First-principles data

We ran B3LYP on skutterudite CeFe4P12 and found that its volume is 14.4 Å³ per atom.
When half-Heusler TiCoSb (space group F-43m) is calculated with HSE06+D3, the computed band gap is 1.52 eV.
We ran HSE on vacancy-ordered double perovskite Rb2SnBr6 (structure relaxed with r2SCAN+rVV10) and found that its computed band gap is 2.23 eV.
When CdO (space group No. 225) is calculated with MS2, the volume is 12.9 Å³ per atom. Experimentally, it has a volume of 12.94 Å³/atom (diffraction).
When rock salt SrTe (space group No. 225) is calculated with DFT-LDA, the energy of formation is -1.78 eV per atom.
We ran SCAN on CsCl-type TlI (space group No. 221) and found that its lattice constant a is 4.226 Å. As measured, TlI (Pm-3m) has a = 4.2 Å (cP2).
We ran r2SCANh on NaBaP3O9 (space group No. 19) (at the r2SCAN geometry) and found that its computed least direct gap is 7.23 eV.
We ran r2SCANh on pyrochlore Y2Ti2O7 (at the r2SCAN geometry) and found that its computed band gap is 4.17 eV.
When Cs2ZnGe3Se8 (space group No. 19) is calculated with revPBE+D3, the volume is 29.2 Å³ per atom. Experiment gives it a volume of 30.14 Å³/atom (293 K, diffraction).
We ran r2SCAN0 on alpha-Dy2S3 and found that its volume is 21.3 Å³ per atom. When Dy2S3 (Pnma) is measured, the volume is 21.40 Å³/atom (diffraction).
When CoFe2O4 (space group Imma) is calculated with r²SCAN, the energy of formation is -1.58 eV per atom. Experimentally, CoFe2O4 (Fd-3m) has a formation enthalpy of -1087.8 kJ/mol, or -1.6106 eV/atom.
When NiPS3 (space group C2/m) is calculated with r2SCANh, the lattice constant a is 5.843 Å, the lattice constant b is 10.121 Å, the lattice constant c is 6.922 Å and the cell angle β is 106.66 degrees. Experiment gives NiPS3 (C2/m) a = 5.811, b = 10.089, c = 6.628 Å (monoclinic layered, on the paper's own axes).
We ran vdW-DF-cx on rock-salt EuSe (space group Fm-3m) and found that its spin moment of Eu is 6.74 μB. In the lab, EuSe (Fm-3m) shows an ordered moment of 6.96 μB (NaCl type, for Eu, extrapolated to 0 K).
We ran rev-vdW-DF2 on L12 ScAl3 and found that its bulk modulus is 88 GPa. Experimentally, it has a bulk modulus of 91.5 GPa (L12 ordered cubic, 298 K).
We ran r2SCAN+D3 on Tl3AsS4 (space group Pnma) (remark: D3 may have made this false) and found that its volume is 28.9 Å³ per atom. Experimentally, Tl3AsS4 (Pnma) has a volume of 27.39 Å³/atom (diffraction).
When 1T-VSe2 (space group No. 164) is calculated with revTPSS, the elastic constant C33 is 20.7 GPa, the elastic constant C44 is 11.5 GPa and the elastic constant C66 is 51.5 GPa.
When rutile MnF2 (space group P42/mnm) is calculated with PBE0, the bulk modulus is 91 GPa. Measurements on it find a bulk modulus of 89.1 GPa (rutile, 293 K, isothermal, Hill average of single-crystal constants, pulse ultrasonic).
When sillenite Bi12GeO20 is calculated with HSE, the volume is 16.1 Å³ per atom. When Bi12GeO20 (I23) is measured, the volume is 15.82 Å³/atom (diffraction).
We ran r2SCAN+D4 on kyawthuite (BiSbO4) (space group No. 15) and found that its highest phonon at Γ with LO-TO splitting is 779 cm⁻¹.
When LaB6 (space group No. 221) is calculated with PBEsol, Reuss's bound at 300 K, on the crystal relaxed again in that, the bulk modulus is 173 GPa. Experimentally, it has a bulk modulus of 164 GPa (CaB6 type).
When full-Heusler Ru2VGe is calculated with optB86b-vdW, the volume is 13.4 Å³ per atom.
We ran r2SCAN, corrected for spin-orbit coupling on cubic pyrochlore Cd2Re2O7 and found that its energy of formation is -1.54 eV per atom.
When Mo2S3 (space group No. 11) is calculated with PBE+U, the lattice constant a is 6.483 Å, the lattice constant b is 3.602 Å, the lattice constant c is 9.252 Å and the cell angle β is 103.07 degrees.
We ran HSE06+D3 on c-Hf3N4 and found that its computed least direct gap is 1.99 eV. In experiments on Hf3N4 (I-43d), the band gap is 1.8 eV (at an unstated temperature, by x-ray absorption and emission).
When ZrGeTe4 (space group No. 36) is calculated with optB86b-vdW, the energy of formation is -0.52 eV per atom.
When Lu5Si3 (space group P63/mcm) is calculated with r2SCAN+rVV10, the energy of formation is -0.78 eV per atom.
We ran HSEsol on K2O2 (space group No. 64) and found that its computed least direct gap is 4.20 eV.
We ran LC-ωPBE on Ba3Dy2P4S16 (space group No. 60) (at the r2SCAN geometry) (remark: 4f levels left out) and found that its computed band gap is 8.51 eV.
When C15 CeAl2 is calculated with r²SCAN, the energy of formation is -0.52 eV per atom. As measured, it has a formation enthalpy of -39 kcal/mol (298 K).
We ran optB88-vdW on chalcopyrite CuAlSe2 and found that its lattice constant a is 5.649 Å and its lattice constant c is 11.135 Å. In the lab, it shows a = 5.617, c = 10.92 Å (chalcopyrite, 298 K).
We ran RPBE on spinel ZnCr2S4 (space group No. 227) and found that its bulk modulus is 78 GPa. Experiment gives it a bulk modulus of 96 GPa (300 K, synchrotron powder XRD in a diamond anvil cell with helium).
When zinc blende AlP is calculated with revPBE+D3 (remark: without LO-TO splitting), the top optical phonon is 453 cm⁻¹. In the lab, it shows a zone-centre TO phonon of 54.5 meV (zincblende).